First-principles data

GGA-PBEsol gives MgLaCuP2 (space group P3m1) an enthalpy of formation of -0.9 eV atom⁻¹.
HISS gives the Zr3Ta2AlC2(11-20) surface (space group No. 156) (t_film = 6.3 Å) a density of states N(E) averaged over approximately E_F ± 0.2 eV of 0.459 states/eV per atom.
OFR2 gives Sc3PdGaSn (space group No. 139) a density of states N(E) averaged over approximately E_F ± 0.4 eV of 0.752 states/eV per atom.
HSEsol+SOC predicts that a slab model of the (100) surface of TaWMo (approx. thickness 13 Å, Nb instead of the outermost Mo) has a theoretical band-gap energy of 0.0 eV.
GGA-PBEsol gives the TaIrZn2(110) surface (space group No. 216) (t_film = 13.1 Å) (remark: doubtful: the cells may differ in a second way, such as a distortion that only some of them made, so their differences needn't come from the stated change) a work function φ of 4.8 eV.
HSE06 hybrid DFT predicts that the (110) surface of SrY4In5 (space group P4/mmm) (5.3 Å film) has a work function φ of 3.4 eV.
SG4 gives a two-dimensional (2D) nanosheet of BiNO4 (space group No. 39) (2L) an IP of 8.0 eV.
Measurements on Cu2V2O7 (C2/c) find a band gap of 2.22 eV (powder, diffuse reflectance). HSE06 hybrid DFT predicts that beta-Cu2V2O7 (space group No. 15) (remark: not the ground state) has a theoretical band-gap energy of 3.1 eV.
HSE06 hybrid DFT predicts that Mo substituting for V (13-fold site) in V2P (space group Pnma) (1 in 16) has a density of states N(E) averaged over approximately E_F ± 0.4 eV of 0.545 states/eV per atom.
Experiment gives SnSe2 (P-3m1) a volume of 25.64 Å³/atom (diffraction). rVV10 gives 1T-SnSe2 an average volume per atom of 27 Å3/atom.
vdW-DF3-opt2 gives Sc5SnBi4 (space group No. 87) a density of states N(E) averaged over approximately E_F ± 0.2 eV of 0.325 states/eV per atom.
DFT-LDA gives the V8Sn(101) surface (space group No. 139) (t_film = 11.5 Å) a work function φ of 3.5 eV.